## Pd6MnO8 in Fm-3m
PET-OMat-S (machine-learned potential) results
average volume per atom: 12.1 A^3/atom

## wolframite-type MnO4Re
r2SCAN results
maximum site-projected spin moment: 4.420 μB

## MgGeSn2O6 in R3
MACE-MPA-0 (machine-learned potential) results
average volume per atom: 12.7 A^3/atom

## W4MoN5 in P-6m2, +1% uniaxial strain along [0001], other dimensions held
PBEsol results
density of states within about 0.2 eV of the Fermi energy: 0.522 states/eV per atom
strain energy: 2.015 meV per atom
uniaxial tensile stress (negative in compression): 7.126 GPa

## SeSnTe in P3m1, no. 156
LDA results
E_form: -0.20 eV per atom

## LaFeNi4 in P-6m2, +2.25% biaxial strain in the (0001) plane
PBEsol results
magnetic moment per atom: 0.65 Bohr magnetons per atom

## Al3Cu2In in Fmm2, no. 42, +0.75% shear strain between [001] and [010]
PBEsol results
density of states within about 0.2 eV of the Fermi energy: 0.349 states/eV per atom
strain energy: 0.154 meV per atom
tangential stress: 0.391 GPa

## PRuSc in P-62m, no. 189, +2% biaxial strain in the (0001) plane, other dimensions held
PBE results
calculated E_gap: 0.00 eV

## S5Se3SnTaW2 in P3m1, no. 156, +2.4% biaxial strain in the (0001) plane
PBE+D3(BJ) results
unit cell dimension a: 3.394 Å
d_min(W–first shell): 2.452 Å
distance from tungsten to the furthest atom in its first coordination sphere: 2.567 Å

## HfTiS4 in P-3m1
optB88-vdW results
average volume per atom: 20.8 A^3/atom

## cubic AlP, -1.6% uniaxial strain along [110]
r2SCAN results
min. optical phonon freq. at Γ (imag. as negative): 440.4 1/cm
⟨ε_∞⟩: 7.324
long-wavelength index of refraction (isotropic average): 2.706
experiment: unstrained AlP (F-43m): refractive index = 3.03 (near band-gap wavelength); unstrained AlP (cubic, F-43m): electronic permittivity = 7.4

## AsCuSe2 in I-42d, no. 122
PBEsol results
calculated smallest direct gap: 0.424 eV

## Pt
LDA results
average volume per atom: 14.7 A^3/atom
experiment: volume = 15.09 Å³/atom (diffraction)

## B2 AlCo
optB88-vdW results
remark: doubtful: the average over energy may be far from the value at the Fermi level itself, and can even change the other way
density of states within about 0.2 eV of the Fermi energy: 0.533 states/eV per atom

## AsBiSeTe2, 2D sheet
r2SCAN results
remark: doubtful
valence band maximum below the vacuum level: 5.37 eV

## O2Ti in P4_2/nmc, no. 137, on the lattice of ZrO2
PBEsol results
remark: without LO-TO splitting
top zone-centre optical mode: 562 1/cm
experiment: unstrained O2Ti (rutile, P42/mnm): highest zone-centre phonon = 826 cm⁻¹ (single crystal, B2g mode)

## W5Co3Pt2 in P4/mmm
PBE results
E_form: -0.05 eV per atom

## B2Ru in Pmmn, no. 59, +2.4% biaxial strain in the (001) plane, other dimensions held
r2SCAN results
remark: without LO-TO splitting
top zone-centre optical mode: 750 1/cm

## HgIn4MgS8 in F-43m, no. 216, +1.5% biaxial strain in the (110) plane
PBEsol results
hole eff. mass (directional harmonic avg.): 1.023 m₀
strain energy: 3.667 meV per atom
mean in-plane stress (negative in compression): 1.715 GPa

## MnFePd3Ni3 in Amm2, -1.5% biaxial strain in the (001) plane
RPBE results
average volume per atom: 13.4 A^3/atom

## C3HfMoTa in P-3m1, no. 164, -1.5% uniaxial strain along [11-20]
r2SCAN results
average volume per atom: 11.2 A^3/atom

## CoCu2Ni in P3m1, no. 156
PBE results
magnetic moment per atom: 0.46 Bohr magnetons per atom

## CHf2N2V in Imm2, no. 44, -4.5% biaxial strain in the (010) plane
WC results
remark: not the ground state; doubtful
density of states within about 0.2 eV of the Fermi energy: 0.473 states/eV per atom

## Ba2Sn in Pnma, no. 62
PBE results
distance from barium to the furthest atom in its first coordination sphere: 3.793 Å